Task: estimate the SCAN result for vacancy-ordered double perovskite Rb₂SeBr₆.
Answer: m_e* 0.38 m0

Q: What does GGA-PBEsol give for tetragonal Bi₂Sc₄SeS (I4̄m2) (constrained to the In₄Bi₂SeS lattice)?
A: The theoretical band gap is 0.00 eV.

Q: What does r²SCAN give for tetragonal Ir₂ZrSiGe (I4mm) (-1.5% axial strain in the [001] direction)?
A: The a-axis lattice constant is 4.022 Å, the c is 29.62 Å, the density ρ is 11.98 g cm⁻³, the mean nearest-neighbour (NN) spacing is 2.485 Å, the minimum distance from Ir to its nearest neighbors is 2.362 Å and the longest Ir–X distance (X = first-shell neighbor) is 2.446 Å.

Task: estimate the GGA-PBEsol result for delafossite CuYO₂ (R3̄m) (biaxially strained by +3% in the (0001) plane).
Answer: m_h* (harmonic average over directions) 1.594 m0, E(ε) − E(0) 14.71 meV atom⁻¹ and ⟨σ_∥⟩ (tension positive) 5.413 GPa

Task: estimate the rMS-RPBEl result for AgHfBi2Te4 (P2/m) (at 2 GPa).
Answer: volume 28.4 Å^3/atom

Task: estimate the r²SCAN result for trigonal Cd₂MgO₃ (P3m1).
Answer: theoretical band gap 0.31 eV

Task: estimate the r²SCAN result for SnGeO4 (Cmmm) (+2.4% biaxial strain in the (100) plane).
Answer: theoretical lowest direct band-gap energy E_dir 1.357 eV

Task: estimate the MS2 result for rhombohedral MoV₂TaO₆ (R3) (remark: doubtful: it includes the strain energy of another functional's geometry).
Answer: formation energy from the elements -2.32 eV/atom

Task: estimate the GGA-PBEsol result for tetragonal Ni₄Hf₅Ge (P4/mmm).
Answer: volume 16.0 Å^3/atom

When Co (Fm-3m) is measured, the volume is 11.17 Å³/atom (diffraction).
Task: estimate the GGA-PBEsol result for Co (Fm-3m).
Answer: volume 10.4 Å^3/atom

Q: What does MACE-MPA-0 (machine-learned potential) give for orthorhombic CoPt₂Mo (Cmcm)?
A: The G_VRH is 121.0 GPa, the Hill Young's modulus E_H is 315.6 GPa, the Poisson's ratio (Voigt–Reuss–Hill average) is 0.305, the isotropic aggregate V_P is 5.190 km s⁻¹, the transverse wave speed c_T in a polycrystalline solid is 2.750 km s⁻¹ and the Debye temperature from elastic wave velocities is 378.3 K.

Task: estimate the TM result for rhombohedral BiCo₂MgO₆ (R3) (at 8 GPa).
Answer: density of states N(E) averaged over approximately E_F ± 0.2 eV 0.365 states/eV per atom

Task: estimate the r²SCAN result for TiFe2Ga5 (I4/mmm).
Answer: volume 14.1 Å^3/atom

Q: What does PET-OMat-S (machine-learned potential) give for triclinic SnZnCu₂S₂Se₂ (P1) (P1 ordering, 50% unlike pairs)?
A: The formation energy from the elements is -0.42 eV/atom.

Task: estimate the LDA result for tetragonal Ga₃PtIr₂ (P4/mmm).
Answer: density of states N(E) averaged over approximately E_F ± 0.2 eV 0.496 states/eV per atom

Task: estimate the RPA@r²SCAN result for rhombohedral PtCoGeSi₃ (R3m).
Answer: formation energy from the elements -0.28 eV/atom

Experiment gives ZnAg (Pm-3m) a volume of 15.72 Å³/atom (diffraction).
Task: estimate the MACE-MPA-0 (machine-learned potential) result for beta′-ZnAg (Pm3̄m).
Answer: volume 16.1 Å^3/atom

Task: estimate the r²SCAN result for ZnHgSSe (P2/m).
Answer: 589 nm reflectivity 28.10 %, RI at 193 nm 1.271 and extinction coefficient at 193 nm 1.932

Q: What does HSE give for trigonal SnGe₄Si₇ (P3m1) (biaxially strained by +3% in the (0001) plane)?
A: The theoretical lowest direct band-gap energy E_dir is 0.416 eV.

Q: What does r²SCAN give for HfZrTiO6 (I4mm)?
A: The formation energy from the elements is -3.53 eV/atom.

Q: What does GGA-PBEsol give for monoclinic ordered Sn₀.₂₅Si₀.₇₅O₂ (C2)?
A: The G_VRH is 22.54 GPa, the Hill Young's modulus E_H is 38.68 GPa, the isotropic aggregate V_P is 3.700 km s⁻¹, the transverse wave speed c_T in a polycrystalline solid is 2.774 km s⁻¹ and the Debye temperature from elastic wave velocities is 354.7 K.

Task: estimate the optB88-vdW result for monoclinic Sn₂Pb₄S₃Se₃ (Cm).
Answer: m_e* 0.16 m0

Task: estimate the r²SCAN result for monoclinic NiCoZr₂Si₂ (C2/m).
Answer: density of states N(E) averaged over approximately E_F ± 0.2 eV 0.534 states/eV per atom, G_VRH 110.9 GPa, Hill Young's modulus E_H 276.0 GPa, Poisson's ratio (Voigt–Reuss–Hill average) 0.244, isotropic aggregate V_P 6.992 km s⁻¹ and transverse wave speed c_T in a polycrystalline solid 4.067 km s⁻¹

Q: What does PBEsol+SOC give for rhombohedral Pb₂Ir₃Sc₂ (R3m) (constrained to the Sc₂Ir₃Sn₂ lattice)?
A: The density of states N(E) averaged over approximately E_F ± 0.2 eV is 0.373 states/eV per atom.